Compound  Space group  Case  lab value  Functional  Mean atomic volume [Å³ per atom]
SrBaGeAs2  P2_1  under biaxial strain of -0.75% in the (001) plane  -  MACE-MPA-0 (machine-learned potential)  30.0
Pb2CaSrTe4  Imma  ordered Imma structure with 46% unlike-atom pairs  -  HSE06 hybrid DFT  35.1
Al2RhIr2MnZr2  P-4m2  -  -  DFT (PBEsol)  15.0
Ge3SeTe2  Pmmn  uniaxial [100] strain of +1.2%  -  r2SCAN meta-GGA  26.0
Au2Cs4AsP  Amm2  -  -  PET-OMat-S (machine-learned potential)  37.9
CuLiSe  P6_3/mmc  -  -  r2SCAN meta-GGA  17.0
MnP-type MoAs  -  -  -  HSEsol  15.6
In2YRbBr6  R3  -  -  DFT (PBEsol)  38.1
Sn4CSi3  Amm2  -  -  r2SCAN meta-GGA  24.3
Pb5GeSe3S3  P4/mmm  -  -  r2SCAN meta-GGA  27.1
TaW4MoAs6  P3m1  -  -  PET-MAD-S 1.6 (machine-learned potential)  17.5
CdNa2Br4  Cmmm  -  -  DFT (PBEsol)  29.0
PbCdRb2  Cmcm  -  -  r2SCAN meta-GGA  43.1
MgGa2HfO6  R3  -  -  DFT (PBEsol)  10.5
Pd5Bi  Cmme  +1.5% uniaxial strain along [100]  -  r2SCAN meta-GGA  16.4
A15 SnV3  -  -  volume 15.35 Å³/atom (diffraction)  HSE06 hybrid DFT  14.8